Simulation summary

## Cu2ZnB2S5 (P1)
hybrid DFT (HSE06) results
theoretical VBM–CBM gap: 2.8 eV

## LiBO2 (R32, no. 155)
DFT (r2SCAN) results
theoretical VBM–CBM gap: 5.3 eV
expt.: LiBO2 (P21/c): optical gap = 7.56 eV (vacuum-UV transmission cutoff)

## NaFe(SeO3)2 (P21/c, no. 14)
hybrid DFT (HSE06) results
theoretical VBM–CBM gap: 3.2 eV

## La2AlO3N (I4mm)
r²SCAN+D4 results
theoretical VBM–CBM gap: 1.6 eV

## Ag2PdCl4 (Cmce, no. 64)
hybrid DFT (HSE06) results
theoretical VBM–CBM gap: 2.6 eV

## Ba3MgTiSiO8 (Cm, no. 8)
r²SCANh results
theoretical VBM–CBM gap: 6.1 eV

## GaNbO4 (C2/m, no. 12)
DFT (PBE) results
theoretical VBM–CBM gap: 3.6 eV

## LiAg3VO4 (C2/m, no. 12)
hybrid DFT (HSE06) results
theoretical VBM–CBM gap: 1.9 eV

## ScZr3As4 (P4/mmm, no. 123)
DFT (r2SCAN) results
theoretical VBM–CBM gap: 0.0 eV

## LaPrN2 (P3m1, no. 156)
hybrid DFT (HSE06) results
remark: 4f levels left out
theoretical VBM–CBM gap: 2.4 eV

## ThGe2O6 (P-31m, no. 162)
DD-r²SCANH with spin-orbit coupling results
theoretical VBM–CBM gap: 7.4 eV

## half-Heusler NbCoGe
hybrid DFT (HSE06) results
theoretical VBM–CBM gap: 1.6 eV

## FePO4 (Pna21, no. 33)
DFT (r2SCAN) results
theoretical VBM–CBM gap: 2.5 eV

## V3B4C (R-3m)
DFT (PBE) results
theoretical VBM–CBM gap: 0.0 eV

## Li2ZnO2 (Cm, no. 8)
hybrid DFT (HSE06) results
theoretical VBM–CBM gap: 4.1 eV

## SrZn2Ge2 (I4/mmm, no. 139)
DFT (r2SCAN) results
theoretical VBM–CBM gap: 0.0 eV
expt.: band gap = 0 eV (metallic, no gap)